Simulation summary

## PdAu$_{2}$In (P3m1), ε_[11$\bar{2}$0] = -0.75%, uniaxial
DFT (r2SCAN) results
average transverse strain: 0.424 %

## AgH$_{4}$WNSe$_{4}$ (I$\bar{4}$), lattice fixed to that of AgH$_{4}$WNS$_{4}$
rev-vdW-DF2 results
strong-absorption onset (α = 10 μm⁻¹): 1.375 eV
reflectance at 589 nm: 30.95 %
refractive index n (λ = 589 nm): 2.929
589 nm extinction coefficient: 1.237
refractive index n (λ = 193 nm): 1.925
193 nm extinction coefficient: 1.390

## HgCdSTe (R3m), biaxially strained by +1% in the (0001) plane
PET-OMat-S (machine-learned potential) results
remark: without LO-TO splitting
highest Γ-point phonon frequency: 239 cm⁻¹

## Cr2TaMoC4 (Pmm2), +1.5% uniaxial strain along [010], other dimensions held
N12 results
calculated band-gap energy: 0.00 eV

## α-cristobalite germanium(IV) oxide (P4$_{1}$2$_{1}$2), under biaxial strain of +2.4% in the (100) plane, other dimensions fixed
DFT (r2SCAN) results
average electron effective mass: 0.46 m₀

## Zn3SSeTe (Imm2), +3% uniaxial strain along [010], other dimensions held
DFT (PBEsol) results
directionally averaged hole effective mass (harmonic mean): 0.221 m₀
elastic strain energy: 6.299 meV atom⁻¹
σ (uniaxial, tension positive): 3.039 GPa

## Pd$_{8}$Ag (I4/mmm)
DFT (PBEsol) results
density of electronic states g(E) within roughly 0.2 eV on either side of the Fermi level: 1.444 states/eV per atom

## CoCuSb (F$\bar{4}$3m)
DFT (r2SCAN) results
ρ: 8.116 g/cm³
average nearest-neighbor distance ⟨d$_{NN}$⟩: 2.532 Å
lattice constant a: 5.847 Å
mean distance between the antimony site and the 8 closest atoms: 2.532 Å

## Cu$_{2}$V$_{2}$Se$_{3}$S$_{3}$ (Pm), +1.5% strain along the [001] axis, no transverse cell relaxation
optB88-vdW results
calculated band-gap energy: 0.00 eV

## carbon diselenide (Pa$\bar{3}$), at 1.5 GPa
r²SCAN+rVV10 results
directionally averaged hole effective mass (harmonic mean): 0.899 m₀

## dimercury diiodide (I4/mmm), under biaxial strain of -3% in the (001) plane, other dimensions fixed
evGW0@r²SCAN results
calculated band-gap energy: 2.69 eV
measured: HgI (I4/mmm): band gap = 2.37 eV (at 300 K, by optical absorption, on a single crystal)

## Hf$_{2}$VIn (P4/mmm), biaxially strained by -0.5% in the (001) plane
DFT (LDA) results
reflectance at 589 nm: 55.42 %
refractive index n (λ = 589 nm): 4.556
589 nm extinction coefficient: 3.164
refractive index n (λ = 193 nm): 1.116
193 nm extinction coefficient: 2.035